First-principles data

When Sb substituting for Ti (site 3 of 3) in HfTi3O8 in Cm (16.7% Sb) is calculated with DFT (PBE), the net spin moment of the cell is 0.951 μB and the largest spin moment on one atom is 0.267 μB.
When ZrHf3O8 in P-42m is calculated with GW (G₀W₀@PBE), the computed band gap is 6.06 eV.
When BiPt4Sb7 in R3 is calculated with PET-OMat-S (machine-learned potential), the formation energy is -0.42 eV per atom.
When a neutral Ta-on-Nb antisite in TaNbN2 in P-6m2 (36-atom cell) is calculated with DFT (PBEsol), the density of states within about 0.4 eV of the Fermi level is 0.090 states/eV per atom.
When AlBAs2(11-20) surface in R3m (d_slab = 9.1 Å) is calculated with DFT-LDA, the electron affinity is 4.75 eV.
Experimentally, NiFe (alloy, Fm-3m) has an ordered moment of 2.6 μB (for Fe, neutron diffuse scattering). We ran DFT (PBEsol) on L10 NiFe in P4/mmm and found that its density of states within about 0.4 eV of the Fermi level is 0.800 states/eV per atom, its spin polarisation near the Fermi level is -24.81 % and its largest spin moment on one atom is 2.536 μB.
We ran DFT (PBE) on BiPb2SbS6 in C2/m and found that its density of states within about 0.4 eV of the Fermi level is 0.302 states/eV per atom.
We ran DFT-LDA on neutral interstitial Se (Se_{i}) in WTaSSe3 in P3m1 (cell size N_atoms = 24) and found that its density of states within about 0.4 eV of the Fermi level is 0.156 states/eV per atom.
We ran MACE-MPA-0 (machine-learned potential) on InAlScN3 in Cc and found that its transverse speed of sound in a polycrystal is 3.377 km/s and its elastic Debye temperature is 472.2 K.
When PtLi(11-20) surface in P-6m2 (d_slab = 8.3 Å) is calculated with RPBE, the work function is 3.67 eV.
When a neutral H interstitial in trigonal Se in P3121 (27-atom cell, from the pure elements) is calculated with SevenNet-0+D3(BJ) (machine-learned potential), the formation energy is 0.35 eV.
We ran PBE+D3 on Al4P3As in R3m and found that its electron effective mass is 0.33 electron masses.